Simulation summary

At the r²SCAN level, rhenium on the manganese site (next to 6 Mn and 6 Ni) in rhombohedral Mn₂Fe₂Ni₃ (R3m) (doped with 12.5% rhenium) (remark: doubtful) shows an a-axis lattice constant of 2.586 Å, a c of 43.32 Å, a mean distance between the dopant and its 12 nearest neighbours of 2.566 Å and a volumetric strain based on volume per atom of -0.457 %.

At the r²SCAN level, tungsten on the cobalt site in cubic Mn₂CoAl (F4̄3m) (doped with 12.5% tungsten) (remark: doubtful) shows an a-axis lattice constant of 5.934 Å, a mean distance between the dopant and its 8 nearest neighbours of 2.657 Å and a volumetric strain based on volume per atom of 1.404 %.

At the r²SCAN level, germanium on the bismuth site in orthorhombic BiGaO₃ (Pmc2₁) (1 of 6 replaced) shows an energy of substitution of 1.11 eV.

According to PBEsol, the (001) surface of AuHf (P4/nmm) (6.3 Å film) has a WF of 4.25 eV.

At the r2SCAN+SOC level, a neutral iridium vacancy defect (site 2 of 2) in tetragonal Nb₅Ir₄Zn (P4/mmm) (40 atoms per supercell, pure elements as reference) (remark: doubtful: it includes the strain energy of another functional's geometry) shows a defect formation energy of 3.06 eV.

At the r²SCAN level, nickel on the lithium site in cubic Li₂MgIn (Fm3̄m) (1 of 16 replaced) shows a density of states within about 0.4 eV of the Fermi energy of 0.292 states/eV per atom.

According to HSEsol, a slab model of the (010) surface of Ca₂MnO₄ (about 14 Å thick, orientation given in the ordered crystal's axes, with magnesium in place of the outermost calcium) has an electron affinity (EA) of 4.71 eV.

According to PBEsol, orthorhombic ZrNbSb(100) surface (Pnma) (7.3-Å-thick slab) has a density of states within about 0.2 eV of the Fermi energy of 0.893 states/eV per atom.

At the PET-OMat-S (machine-learned potential) level, Pd substituting for Cu in chalcostibite CuSbS2 (Pnma) (1 in 8) shows an energy of substitution of 0.66 eV.

At the r2SCAN+D3(BJ) level, a neutral rubidium-on-potassium antisite defect in cubic RbK₂Bi (Fm3̄m) (32 atoms per supercell, pure elements as reference) shows a defect formation energy of 0.12 eV.

At the PBEsol level, a neutral O interstitial in IrCoPbO6 (P312) (27-atom cell) (remark: doubtful: the cells may be in different spin or electronic states, so their differences needn't come from the stated change) shows a total spin magnetic moment of the cell of 1.089 Bohr magnetons.

According to HSE06, a neutral oxygen vacancy defect (next to 2 Mg and 4 Zn) in monoclinic ordered Mg₀.₂₅Zn₀.₇₅O (P2₁/m) (supercell of 32 atoms) has a calculated width of the largest electronic gap close to E_F of 2.001 eV and a calculated energy gap between occupied and unoccupied states of 2.001 eV. Experiment gives Mg0.25Zn0.75O (alloy, P63mc) a band gap of 3.83 eV (film, optical absorption).